{"compound": "rhombohedral Cd1 Mg1 Te3 Zn1", "space_group": "R3m", "method": "DFT (PBEsol)", "formation energy [eV/atom]": -0.52}
{"compound": "In2S", "space_group": "R-3m", "method": "DFT (PBEsol)", "density of states within about 0.2 eV of the Fermi level [states/eV per atom]": 0.343}
{"compound": "tetragonal Ga1 Mg1 Sc2", "space_group": "P4/mmm", "method": "HSE06 hybrid DFT", "elastic Debye temperature [K]": 400.3}
{"compound": "trigonal Hg1 S6 Zn5", "space_group": "P3m1", "method": "Stillinger-Weber (force field)", "remark": "without LO-TO splitting", "highest zone-center phonon frequency [cm-1]": 465}
{"compound": "BaCaAuSb", "space_group": "F-43m", "method": "r2SCAN meta-GGA", "theoretical band gap [eV]": 0.78}
{"compound": "cubic inverse perovskite Ca3GeO", "method": "r2SCAN meta-GGA", "lattice constant a [Å]": 4.704, "density [g/cm³]": 3.332, "mean distance to the nearest neighbour [Å]": 2.547, "experimental value": "a = 4.728 Å (diffraction)"}
{"compound": "monoclinic Pb2 S2 Se1 Sn2 Te1", "space_group": "Cm", "method": "DFT (PBEsol)", "shear modulus (Hill average) [GPa]": 27.39, "Young's modulus (Hill average) [GPa]": 69.28, "highest zone-centre vibration of the computed cell [cm⁻¹]": 187.8, "energy of mixing from Pb2Sn2S3Te and Pb2Sn2Se3Te in the Cm structure [meV/atom]": -1.434, "Poisson's ratio (Hill average)": 0.265, "longitudinal speed of sound in a polycrystal [km/s]": 3.484}
{"compound": "La2Pd2Si", "space_group": "Immm", "method": "PET-OMAD-S (machine-learned potential)", "formation energy [eV/atom]": -0.92}
{"compound": "orthorhombic Cu1 La1 Pt1 Y1", "space_group": "Amm2", "method": "HSE06 hybrid DFT", "density of states within about 0.2 eV of the Fermi level [states/eV per atom]": 0.611, "mean Fermi velocity [10⁵ m/s]": 4.601}
{"compound": "tetragonal lithium thiogallate", "space_group": "I-42d", "method": "DFT (PBEsol)", "elastic constant C13 [GPa]": 41.49, "elastic constant C33 [GPa]": 64.49, "elastic constant C44 [GPa]": 33.81, "Poisson's ratio (Hill average)": 0.301, "longitudinal speed of sound in a polycrystal [km/s]": 5.055, "transverse speed of sound in a polycrystal [km/s]": 2.699}
{"compound": "monoclinic Cl6 Sb1 Tl1", "space_group": "C2/m", "method": "DFT-LDA", "hole mass (harmonic mean over directions) [m_e]": 1.623}
{"compound": "tetragonal As6 Hf4 Pb1 Sn1", "space_group": "I-42m", "system": "-0.8% biaxial strain parallel to (100)", "method": "OFR2", "remark": "doubtful", "density of states within about 0.4 eV of the Fermi level [states/eV per atom]": 0.386}